Computed values

* Cd3Zn3S4Se2 (C2): HSE12 computed smallest direct gap 2.601 eV, hole mass (harmonic mean over directions) 0.400 m_e
* (001) ullmannite-type IrSbSe surface (P213), 6.2 Å slab: hybrid DFT (HSE06) computed smallest direct gap 0.933 eV
* Hf2 Pt1 Se4 Te2 (Cm), 2D sheet, 2 monolayers: optB88-vdW computed smallest direct gap 0.321 eV
* (11-20) Al2 As2 In1 N1 surface (P3m1), 7.7 Å slab: DFT (LDA) computed smallest direct gap 0.859 eV
* (11-20) Br6 Ge1 Rb1 Sc1 surface (P312), 14.0 Å slab: sX-LDA computed smallest direct gap 3.657 eV
* (100) F7 Rb1 Tl2 surface (Cmmm), 10.3 Å slab: hybrid DFT (HSE06) computed smallest direct gap 4.192 eV
* 16H polytype of cadmium(II) iodide (P63mc), 2D sheet, thickness 1 layer: HSE12s computed smallest direct gap 3.711 eV; vs experiment: CdI2 (4-layer polytype, P-3m1): smallest direct gap = 3.6 eV (film, 150 nm, 295 K, optical absorption)
* (010) Mg1 S3 Zn2 surface (Imm2), 11.6 Å slab: WC computed smallest direct gap 2.523 eV
* Rb2SrSnTe4 (I-42m): r2SCAN+SOC computed smallest direct gap 1.495 eV
* Hf2 S4 Se2 Ti1 (C2/m): HSE06+D3 computed smallest direct gap 1.148 eV
* K1 Na2 O4 V1, thin (100)-oriented layer, ≈14-Å-thick layer with the outermost O substituted by Se, indices in the ordered crystal's lattice basis: hybrid DFT (HSE06) computed smallest direct gap 2.637 eV
* (110) Cu1 O6 Y3 surface (P-1), 11.5 Å slab: DFT (r2SCAN) computed smallest direct gap 0.989 eV